Calculated properties

Task: estimate the PET-OMat-S (machine-learned potential) result for HfZr₃N₄ (space group Cmmm).
Answer: lowest zone-centre optic mode frequency (negative when imaginary) 122.8 cm-1

Q: What does DFT (PBE) give for B2 CoAl (under biaxial strain of -2% in the (001) plane)?
A: The electronic density of states near the Fermi level (within about 0.2 eV) is 0.438 states/eV per atom, the avg. Fermi velocity v_F is 2.930 10⁵ m/s, the energy relative to the unstrained structure is 9.037 meV per atom and the average in-plane stress (σ_xx + σ_yy)/2 (tensile > 0) is -5.743 GPa.

Task: estimate the revPBE result for rock salt RbI (remark: without LO-TO splitting).
Answer: top zone-centre optical mode 53 cm-1
In the lab, RbI (Fm-3m) shows a highest zone-centre phonon of 76 cm⁻¹ (film, far-infrared transmission).

Q: What does PBE+D3(BJ) give for BiPSTe₂ (space group R3m)?
A: The G_H is 24.99 GPa, the Hill-averaged Young's modulus is 62.64 GPa, the single-crystal elastic constant C11 is 89.44 GPa, the single-crystal elastic constant C12 is 30.32 GPa, the single-crystal elastic constant C13 is 27.46 GPa and the single-crystal elastic constant C33 is 48.96 GPa.

Task: estimate the PBE+U result for Ba₂Ni₃AgO₆ (space group Fmmm).
Answer: total magnetic moment per atom 0.25 Bohr magnetons per atom

Task: estimate the DFT (r2SCAN) result for ZrTiVN₃ (space group P3m1) (under biaxial strain of -2% in the (11-20) plane).
Answer: electronic density of states near the Fermi level (within about 0.2 eV) 0.479 states/eV per atom

Task: estimate the DFT (PBEsol) result for FeAs₄ (space group C2/c) (under biaxial strain of +1.5% in the (100) plane).
Answer: a-axis lattice constant 5.424 Å, length of lattice vector b 11.21 Å, c-axis lattice parameter 12.01 Å, theoretical density 6.468 g/cm^3, ⟨d_NN⟩ 2.335 Å and shortest bond length from As to its first coordination sphere 2.311 Å

Task: estimate the DFT (PBE) result for Re2Zn (space group I4/mmm).
Answer: atomic volume 14.6 Å³/atom

Task: estimate the DFT (PBE) result for Nb3VC2 (space group P3m1) (+4.5% shear strain between [1-100] and [11-20]).
Answer: energy relative to the unstrained structure 10.82 meV per atom and shear stress component 5.897 GPa

Q: What does optB86b-vdW give for a 2D form of InGaSe₂?
A: The calculated electronic band gap is 1.55 eV.

Q: What does PET-MAD-S 1.6 (machine-learned potential) give for SiIrGe (space group P6₃/mmc)?
A: The atomic volume is 14.6 Å³/atom.

Q: What does DFT (PBEsol) give for La₂PtSi₆ (space group Amm2) (ε_biax = -2.4% in the (001) plane, all other strains zero)?
A: The electronic density of states near the Fermi level (within about 0.2 eV) is 0.355 states/eV per atom, the energy relative to the unstrained structure is 16.31 meV per atom and the average in-plane stress (σ_xx + σ_yy)/2 (tensile > 0) is -5.705 GPa.

Task: estimate the DFT (PBEsol) result for LaGa₂ (space group P6/mmm) (using the LaCu₂ cell parameters).
Answer: in-plane ρλ product 18.44 10⁻¹⁶ Ω m² and bulk resistivity × MFP, c direction 10.45 10⁻¹⁶ Ω m²

Q: What does MACE-MPA-0 (machine-learned potential) give for CuGaTe₂ (space group C2/m)?
A: The atomic volume is 23.2 Å³/atom.

Task: estimate the DFT (PBEsol) result for sphalerite ZnTe (remark: doubtful).
Answer: longitudinal sound speed in the polycrystalline material 3.868 km s⁻¹, transverse acoustic velocity v_T in polycrystalline form 2.047 km s⁻¹ and Debye temperature (elastic) 224.7 K
In the lab, it shows a longitudinal speed of sound of 3.8 km/s (298 K) and a Debye temperature of 223 K.

Task: estimate the DFT (r2SCAN) result for TiSn₃S₄Se₄ (space group C2/m).
Answer: shortest bond length from S to its first coordination sphere 2.466 Å and first-shell S bond distance (max.) 2.595 Å

Task: estimate the DFT (PBE) result for alpha-GeSe (remark: doubtful: it includes the strain energy of another functional's geometry).
Answer: enthalpy of formation -0.23 eV per atom
Experimentally, it has a formation enthalpy of -50.3 kJ/mol (298.15 K, fluorine combustion calorimetry).

Task: estimate the PET-MAD-S 1.6 (machine-learned potential) result for GeSSe (space group C2) (C2 order).
Answer: enthalpy of formation -0.36 eV per atom

Task: estimate the GW (G₀W₀@PBE) result for zinc blende AlP (space group F-43m) (ε_biax = +1.6% in the (001) plane, all other strains zero).
Answer: calculated minimum direct energy gap 3.662 eV
In the lab, unstrained AlP (cubic, F-43m) shows a smallest direct gap of 3.6 eV (4.2 K, at Γ point).

Task: estimate the SevenNet-l3i5 (machine-learned potential) result for LiRh (space group P-6m2) (-3% biaxial strain in the (0001) plane).
Answer: energy relative to the unstrained structure 33.91 meV per atom and average in-plane stress (σ_xx + σ_yy)/2 (tensile > 0) -14.76 GPa

Task: estimate the DFT (r2SCAN) result for rock salt ScN.
Answer: atomic volume 11.5 Å³/atom
Experimentally, it has a volume of 10.94 Å³/atom (diffraction).

Q: What does DFT (PBEsol) give for TiZrC₂ (space group P6₃mc)?
A: The calculated electronic band gap is 0.00 eV.

Task: estimate the MACE-MPA-0 (machine-learned potential) result for double perovskite Ba2ScNbO6 (space group Fm-3m).
Answer: enthalpy of formation -3.22 eV per atom

Task: estimate the DFT (PBEsol) result for K₅F₃Cl₂ (space group R-3m) (3 GPa).
Answer: calculated minimum direct energy gap 5.139 eV